Calculated properties

Q: What does DFT-r2SCAN give for a neutral Mo vacancy defect in MoCuAl₄ [#139] (relative to the pure elements, supercell of 24 atoms)?
A: The formation energy is 3.89 eV.

Q: What does DFT-HSE06 give for P incorporated on the O sublattice (site 2 of 3) in PbTiO₃ [#15] (1 out of 24) (remark: doubtful)?
A: The computed largest Eg near the Fermi energy is 1.430 eV.

Q: What does DFT-PBEsol give for VCr2C2 [Cmc21]?
A: The E_f is -0.31 eV/atom.

Task: estimate the DFT-PBEsol result for a LaYRhCu(110) slab [#216] (film 7.4 angstroms in thickness) (remark: doubtful).
Answer: DOS within ~0.2 eV of EF 0.841 states/eV per atom

Q: What does DFT-HSE06 give for Cs2NaUCl6 [Fm-3m]?
A: The computed largest Eg near the Fermi energy is 3.663 eV, the computed ε(lowest unoccupied) − ε(highest occupied) is 2.837 eV and the maximum local spin moment is 2.919 μB.

Q: What does r2SCAN+SOC give for a Hf₄CuGa(101) slab [#124] (film 8.1 angstroms in thickness) (remark: doubtful: it includes the strain energy of another functional's geometry)?
A: The specific surface energy is 1.93 J/m^2.

Q: What does DFT-HSE06 give for a BaAu₂GeTe₄(010) slab [#23] (film 4.0 angstroms in thickness)?
A: The ionisation energy is 5.73 eV.

Task: estimate the rMS-RPBEl result for a Ti₃FeRh₂(110) slab [#123] (film 6.2 angstroms in thickness) (remark: doubtful).
Answer: DOS within ~0.2 eV of EF 0.844 states/eV per atom

Q: What does MACE-MPA-0 (machine-learned potential) give for the (11-20) surface of NiAs-type NbS [P63/mmc] (9.8 Å film)?
A: The specific surface energy is 0.87 J/m^2.

Task: estimate the DFT-r2SCAN result for a double perovskite Sr₂CeIrO₆(010) slab (film 11.7 angstroms in thickness).
Answer: computed bandgap energy 0.00 eV
Experimentally, bulk Sr2CeIrO6 (P21/c) has a band gap of 0.3 eV (activation fit to high-temperature resistivity).

Task: estimate the SevenNet-l3i5 (machine-learned potential) result for V2CoPd [P4/mmm].
Answer: bulk modulus 194 GPa

Q: What does DFT-r2SCAN give for Br incorporated on the Se sublattice (site 2 of 2) in SnSSe [#160] (1 out of 8)?
A: The computed largest Eg near the Fermi energy is 0.830 eV and the computed ε(lowest unoccupied) − ε(highest occupied) is 0.000 eV.
In the lab, SnSSe (alloy, P-3m1) shows a band gap of 1.59 eV (nanostructure, diffuse reflectance).

Task: estimate the WC result for a CoAgCu₄(110) slab [#99] (film 3.7 angstroms in thickness).
Answer: DOS within ~0.2 eV of EF 0.554 states/eV per atom and maximum local spin moment 1.881 μB

Task: estimate the DFT-PBEsol result for a δ-Pd₂Al₃(101̄0) slab [#164] (film 14.6 angstroms in thickness).
Answer: work function φ 4.59 eV

Q: What does HISS give for Au incorporated on the Ir sublattice in A15 V₃Ir [#223] (1 out of 8)?
A: The DOS within ~0.4 eV of EF is 0.447 states/eV per atom.

Q: What does DFT-r2SCAN give for Si substituting for Sb in AuInSb [F-43m] (1 in 8) (remark: doubtful)?
A: The DOS within ~0.4 eV of EF is 0.470 states/eV per atom.

Task: estimate the DFT-PBEsol result for a TiCoGa₂(001) slab [#63] (film 12.3 angstroms in thickness).
Answer: specific surface energy 1.97 J/m^2

Q: What does PET-OMat-S (machine-learned potential) give for Al incorporated on the Cd sublattice (site 2 of 2) in ordered Cd₀.₄Zn₀.₆Te [#8] (1 out of 6)?
A: The energy of substitution is 0.46 eV.

Q: What does DFT-r2SCAN give for a neutral Cd interstitial in ordered CdS₀.₂₅Se₀.₇₅ [#6] (relative to the pure elements, supercell of 32 atoms)?
A: The formation energy is 2.08 eV.

Task: estimate the rVV10 result for neutral antisite Te on the In sublattice (site 2 of 2) in BiIn₂SbTe₆ [#8] (relative to the pure elements, supercell of 30 atoms).
Answer: formation energy 0.93 eV

Task: estimate the optB88-vdW result for ordered TaWS₁.₅Se₂.₅ [#156].
Answer: DOS within ~0.4 eV of EF 0.351 states/eV per atom

Task: estimate the DFT-r2SCAN result for Ti₂Ag [#139].
Answer: lattice parameter a 2.942 Å and lattice constant c 11.84 Å
In the lab, Ti2Ag (I4/mmm) shows a = 2.95 Å (MoSi2 type (C11b)).

Task: estimate the DFT-PBEsol result for a Pd₄Cu₃Ga₂(101̄0) slab [#164] (film 14.5 angstroms in thickness).
Answer: specific surface energy 1.75 J/m^2

Task: estimate the DFT-r2SCAN result for Rb₂NaAs [#194].
Answer: E_f -0.47 eV/atom